Calculated properties

Compound & Space group & System & Functional & Remark & Result & expt. \\
\hline
Ag3PSe4 & Pmn21 & - & DFT (r2SCAN) & - & total magnetic moment per atom 0.00 μB per atom & - \\
ordered Hg0.8Cd0.2Te & P3m1 & - & hybrid DFT (HSE06) & - & computed smallest direct gap 0.18 eV & Hg0.8Cd0.2Te (alloy, F-43m): band gap = 0.15 eV (295 K, standard empirical value) \\
lanthanum cobalt oxide & C2/c & - & hybrid DFT (HSE06) & - & HSE06 Young's modulus 171 GPa; G_HSE06 64 GPa; bulk modulus calculated with the HSE06 hybrid functional 185 GPa; specific stiffness (E/ρ) 23.7 GPa cm³/g & LaCoO3 (R-3c): Young's modulus = 83 GPa (ceramic), bulk modulus = 135 GPa (powder, 290 K, neutron diffraction to 6 GPa) \\
paratellurite (tellurium(IV) oxide) & - & - & derived from diffusion Monte Carlo on cohesion (with LDA's fixed nodes) and from the RPA on formation and cohesion (on r2SCAN's orbitals) & - & cohesive energy missed by the RPA 0.04 eV per atom & - \\
double perovskite Ca2FeIrO6 & - & - & r2SCANh & the magnetic order is undecided & largest atomic magnetic moment 3.91 μ_B; magnetization 0.00 T & - \\
B6 Ta2 V3 & Cmmm & - & DFT (r2SCAN) & - & bulk elastic modulus 291 GPa & - \\
alpha-Fe2O3 & R-3c & - & DFT (r2SCAN) & - & crystal density 5.32 g cm⁻³; energy relative to competing phases -80 meV per atom; cohesive energy (E_coh) 5.26 eV per atom & density = 5.1 g/cm³ (hematite, natural mineral), cohesive energy = 5.04 eV per atom (heats of formation) \\
Bi1 F1 Nb2 O6 & Imma & - & DFT (r2SCAN) & - & E_f -2.54 eV per atom & - \\
C4 Nb1 Ti4 & I4/m & - & DFT (r2SCAN) & - & bulk elastic modulus 222 GPa & - \\
TiRe & Pm-3m & - & DFT (PBEsol) & - & volume 14.7 A^3/atom & volume = 14.95 Å³/atom (diffraction) \\
Cr1 F5 Zn1 & C2/c & (10-2)-oriented surface & r2SCAN+U & - & surface energy σ 0.62 J m⁻² & - \\
Rh1 Sb1 Zr1 & F-43m & (331)-oriented surface & DFT (r2SCAN) & may be polar & surface energy σ 1.88 J m⁻² & - \\
Y4NiGe8 & Pmm2 & (110) surface, no spin & DFT (r2SCAN) & - & surface energy σ 1.09 J m⁻² & - \\
Al1 Cr4 & R-3m & - & DFT (r2SCAN) & - & total magnetic moment per atom 0.00 μB per atom & - \\
chromium thiochloride & Pmmn & - & r2SCAN+rVV10 & - & E_f -1.30 eV per atom & - \\
Al2 S6 Zn3 & R3 & - & DD-r2SCANH with spin-orbit coupling & - & bandgap difference (lowest direct − fundamental, DD-r2SCANH) 0.00 eV & - \\